We ran HSE06 on AlSnTe3 [P-31m, #162] ((0001) plane strained biaxially by -1%) and found that its computed smallest direct gap is 1.388 eV.
We ran HSE06 on BeCd2Te3 [Cmc21, #36] and found that its computed smallest direct gap is 2.260 eV.
When InGaCdO4 [Imma, #74] is calculated with HSE06, the computed smallest direct gap is 2.746 eV.
We ran HSE06 on AlB2N3 [Cm, #8] (+2% (001) biaxial strain, out-of-plane dimension fixed) and found that its computed smallest direct gap is 4.554 eV.
When CsLaS2O8 [P-3m1, #164] is calculated with RS-DDH, the computed smallest direct gap is 9.078 eV.
When GaBAs2 [R3m] (at 5 GPa) is calculated with HSE06, the computed smallest direct gap is 1.317 eV.
When Hg3Zn5S5Se3 [P3m1] is calculated with sX-LDA, the computed smallest direct gap is 0.481 eV.
We ran TPSSh on SiS2 [P21/c, #14] and found that its computed smallest direct gap is 4.126 eV.
We ran evGW0@r2SCAN on K2AlInO4 [P2/m, #10] and found that its computed smallest direct gap is 5.435 eV.
When SrIn2O4 [Pnma, #62] ((001) plane strained biaxially by -1.6%) is calculated with HSE06, the computed smallest direct gap is 3.660 eV. In experiments on SrIn2O4 (Pnma), the optical gap is 3.8 eV (from a Tauc plot, at an unstated temperature, by diffuse reflectance, on a powder).
We ran sX-LDA on HfZrO4 [P21/m] and found that its computed smallest direct gap is 5.843 eV.
We ran SG4 on NaBa4B3N6 [Im-3m] and found that its computed smallest direct gap is 2.539 eV.